CsKHf$_4$Sb$_4$ON [P4/mmm]
functional: r2SCAN
bulk modulus B: 42 GPa

nickel zirconium telluride NiZr$_2$Te$_4$ [P$\bar{3}$m1]
functional: r2SCAN
formation energy: -0.87 eV per atom

thortveitite (Sc$_2$Si$_2$O$_7$) [C2/m]
functional: r2SCAN
computed lowest direct bandgap: 5.13 eV

α-ThSi2-type LaSi$_2$
functional: r2SCAN, harmonic
r2SCAN frequency of the lowest optical mode at Γ (negative values denote imaginary frequencies): 106 1/cm
highest Γ-point phonon frequency without LO-TO splitting (r2SCAN): 420 1/cm
lowest phonon frequency at cell-doubling wave vectors from r2SCAN (negative values denote imaginary modes): 63 1/cm
r2SCAN most negative phonon frequency (0 if no imaginary modes): 0 1/cm
phonon cutoff frequency from r2SCAN: 421 1/cm
first moment of the normalized r2SCAN phonon density of states: 202 1/cm

tetragonal SrTiO$_3$
functional: HSE06
computed band gap: 3.41 eV
measured: band gap = 3.2 eV (single crystal, 4.2 K, spectroscopic ellipsometry)

CaSb$_6$O$_4$(PO$_4$)$_4$ [P$\bar{1}$]
functional: r2SCAN
modulus of rigidity: 28 GPa
Young modulus: 69 GPa

fergusonite LaNbO$_4$ [C2/c]
functional: HSE06
computed band gap: 5.34 eV
measured: optical gap = 4.35 eV (from a fit that allows for excitons, at an unstated temperature, by diffuse reflectance, on a powder)

NaSc8(NH)(NH2)3F20 [Pm, monoclinic]
functional: an optimally tuned hybrid
computed band gap: 6.37 eV

potassium hafnium tantalum nitride K$_2$Hf$_4$Ta$_2$N$_9$ [C2/m], (001) slab
functional: r2SCAN+rVV10
specific surface energy: 0.48 J/m2

bismuth platinum iridium telluride Bi$_2$PtIr$_2$Te$_4$ [P$\bar{3}$m1]
functional: r2SCAN+rVV10
formation energy: -0.28 eV per atom

bismuth oxide Bi$_2$O$_3$ [Fd$\bar{3}$m]
functional: r2SCAN
formation energy: -1.25 eV per atom
measured: Bi2O3 (P21/c): formation enthalpy = -573.9 kJ/mol

barium platinum hydride Ba$_2$PtH$_4$ [Pbcm], (111) slab
functional: r2SCAN
specific surface energy: 0.49 J/m2